crystal	symmetry	system	method	remark	result	measured
PtNiSi2 (platinum nickel silicide)	No. 99	uniaxial [100] strain of +3%	DFT-LDA	-	electronic density of states near the Fermi level (within about 0.2 eV) 0.274 states/eV per atom; average v_F 5.454 10⁵ m/s	-
SnSi2 (tin silicide)	No. 139	(110)-plane biaxial strain: -1.5%	GFN1-xTB (tight binding)	-	volume 16.5 Å3/atom	-
N-phase NaNbO3	-	-	HSEsol	-	theoretical smallest valence-to-conduction band gap at the same k-point 4.079 eV	NaNbO3 (Pbcm): smallest direct gap 4.45 eV (295 K, spectroscopic ellipsometry)
intermetallic Sc2In	No. 194	-	GGA-PBE	-	volume 23.2 Å3/atom	-
Pt	No. 225	-	GGA-PBE	-	electronic density of states near the Fermi level (within about 0.2 eV) 1.778 states/eV per atom; average v_F 4.299 10⁵ m/s	-
zinc blende SZn	No. 216	external pressure of 6 GPa	GW (G0W0@PBEsol)	-	theoretical bandgap energy 3.44 eV	SZn (sphalerite, F-43m) at ambient pressure: band gap 3.6 eV
CaAgGe (calcium silver germanide)	No. 189	+1.5% biaxial (0001) strain at constant perpendicular cell length	r²SCAN	-	electronic density of states near the Fermi level (within about 0.2 eV) 0.528 states/eV per atom; strain energy E_s 4.009 meV per atom; ⟨σ_∥⟩ (tension positive) 2.017 GPa	-
YAg2P2 (yttrium silver phosphide)	No. 139	-	vdW-DF	-	volume 20.2 Å3/atom	-
PbGeTi2O6	P4/mmm	at 10 GPa	GGA-PBEsol	-	directionally averaged hole effective mass (harmonic mean) 0.388 mₑ	-
TlInV2O6 (thallium indium vanadium oxide)	No. 148	ordering with R-3 symmetry, 0% of pairs unlike	GGA-PBE	-	total energy with respect to the R3-ordered phase 13.45 meV per atom	-
ScAl3N4	P3m1	at 16 GPa	WC	-	electron effective mass 0.84 mₑ	-
SSb3Se2	No. 164	-	GGA-PBEsol	doubtful	electronic density of states near the Fermi level (within about 0.2 eV) 0.449 states/eV per atom	-
O10SbTaV2	No. 75	(001)-plane biaxial strain: +1.6%	GGA-PBEsol	-	strain energy E_s 1.909 meV per atom; ⟨σ_∥⟩ (tension positive) 1.954 GPa	-
CdSn2GeO4	Cm	at 1.5 GPa	rev-vdW-DF2	-	volume 15.4 Å3/atom	-
layered perovskite F4K2Mn	-	-	HSE	-	largest local spin magnetic moment μ_spin 4.216 μB	ordered moment 4.54 μB (K2NiF4 type, single crystal, for Mn, 4.2 K, neutron scattering)
Al4AsPSb2	No. 8	(100)-plane biaxial strain: +1%	GGA-PBEsol	-	electron effective mass 0.12 mₑ	-
GaTe (gallium telluride)	-	freestanding sheet, in-plane uniaxial ε = +3%, ⊥ shortest lattice translation	PET-MAD-S 1.6+D3(BJ) (machine-learned potential)	-	strain energy E_s 5.697 meV per atom; uniaxial membrane stress (negative in compression) 1.684 N/m	-
BaAl2ZrO6 (barium aluminum zirconium oxide)	No. 155	-	HSE06@PBE	-	theoretical bandgap energy 4.98 eV	-
spinel Co2FeS4	-	-	RPBE	-	electronic density of states near the Fermi level (within about 0.4 eV) 0.798 states/eV per atom; modulus of rigidity (Hill average) 47.96 GPa; E_VRH 128.6 GPa; elastic stiffness coefficient c11 200.1 GPa; elastic stiffness coefficient c12 102.2 GPa; elastic stiffness coefficient c44 47.32 GPa	-
anatase O2Ti	No. 141	(100)-plane biaxial strain: -1%	Buckingham (force field)	-	volume 11.2 Å3/atom	unstrained O2Ti (I41/amd): volume 12.01 Å³/atom (diffraction)
Tl2Te5 (thallium telluride)	No. 87	(110)-plane biaxial strain: +0.8%	GGA-PBEsol	-	strain energy E_s 0.495 meV per atom; ⟨σ_∥⟩ (tension positive) 0.362 GPa	-
PdNiSi2 (palladium nickel silicide)	No. 26	-	r²SCAN	doubtful: the k-mesh, or the interpolation on it, may be too coarse	DOS(E_F) 0.300 states/eV per atom	-
Hg3AsSe4I	P63mc	+2.25% shear strain between [1-100] and [11-20]	HSE06@PBE	-	theoretical smallest valence-to-conduction band gap at the same k-point 1.968 eV	-
In3Ga2Sb5 (indium gallium antimonide)	No. 160	(0001)-plane biaxial strain: -2%	MACE-MPA-0 (machine-learned potential)	-	strain energy E_s 7.901 meV per atom; ⟨σ_∥⟩ (tension positive) -1.920 GPa	-